First-principles data

## trigonal TaSiC2 in P3m1
DFT-PBEsol results
θD from elastic constants: 512.7 K

## trigonal TaMo2 in P-3m1
DFT-r2SCAN results
θD from elastic constants: 370.5 K

## tetragonal HfVB2 in P4/mmm
DFT-r2SCAN results
θD from elastic constants: 533.3 K

## GaBP2 in P-4m2
DFT-PBEsol results
θD from elastic constants: 619.1 K

## trigonal NbTiCN in P3m1
DFT-r2SCAN results
θD from elastic constants: 755.5 K

## trigonal ZrWC in P3m1
DFT-PBEsol results
θD from elastic constants: 340.6 K

## tetragonal ZrH2, P = 5 GPa
DFT-PBEsol results
remark: doubtful
θD from elastic constants: 415.5 K

## NiCuGa in P3m1
DFT-r2SCAN results
θD from elastic constants: 331.8 K

## AuBaAs in P-6m2
DFT-PBEsol results
θD from elastic constants: 216.2 K

## tetragonal HfVCSi in P4/mmm
DFT-PBEsol results
θD from elastic constants: 447.3 K

## hexagonal diamond Si
DFT-PBEsol results
θD from elastic constants: 620.1 K
experiment: Si (cubic, Fd-3m): Debye temperature 645 K (single crystal)

## YGaN2 in P-4m2
DFT-PBEsol results
θD from elastic constants: 340.3 K

## orthorhombic NbWAl6 in Cmmm
DFT-r2SCAN results
θD from elastic constants: 551.3 K

## Mg3As2 in C2/m
PET-OMAD-S (machine-learned potential) results
θD from elastic constants: 317.8 K

## BPSe4 in I-4
DFT (LDA) results
θD from elastic constants: 255.2 K

## hexagonal close-packed Ag
DFT-PBEsol results
θD from elastic constants: 238.4 K
experiment: Ag (fcc, Fm-3m): Debye temperature 215 K

## AgCuAl in F-43m
DFT-r2SCAN results
θD from elastic constants: 156.0 K

## tetragonal Zn3STe2 in I-4m2
PBEsol+D3 results
θD from elastic constants: 241.3 K

## hexagonal Mo2AsSb in P-6m2
DFT-r2SCAN results
θD from elastic constants: 415.9 K

## rocksalt LaS
DFT (LDA) results
θD from elastic constants: 317.1 K
experiment: Debye temperature 276 K (calorimetric, low-temperature specific heat)

## Y2ScGaN4 in R-3m
DFT-PBEsol results
θD from elastic constants: 550.5 K

## L10 PtZn, P = 2.5 GPa
DFT-PBEsol results
θD from elastic constants: 310.6 K

## tetragonal AlBP2 in P-4m2
DFT (LDA) results
θD from elastic constants: 712.1 K

## tetragonal BePd2 in I4/mmm
DFT-PBEsol results
θD from elastic constants: 398.8 K

## hexagonal TiAgAl2 in P-6m2
DFT-r2SCAN results
θD from elastic constants: 461.2 K

## cubic TaNb in Pm-3m
DFT-PBEsol results
θD from elastic constants: 258.0 K
experiment: TaNb (alloy, Im-3m): Debye temperature 260 K (calorimetric, low-temperature specific heat)

## tetragonal ZnAlInSe4 in I-4
PET-OMAD-S (machine-learned potential) results
θD from elastic constants: 234.1 K

## rhombohedral AlBAs2 in R3m, (0001) biaxial strain, ε = -1.5%
DFT-PBEsol results
θD from elastic constants: 476.3 K

## tetragonal Ga2AlN3 in I-4m2
DFT-PBEsol results
θD from elastic constants: 680.1 K

## hexagonal HfZrN2 in P-6m2
DFT-PBEsol results
θD from elastic constants: 572.2 K

## orthorhombic K2CuP in Cmcm
DFT-PBEsol results
θD from elastic constants: 233.6 K

## CuAg3Br4 in Pm-3m
GFN1-xTB (tight binding) results
θD from elastic constants: 159.8 K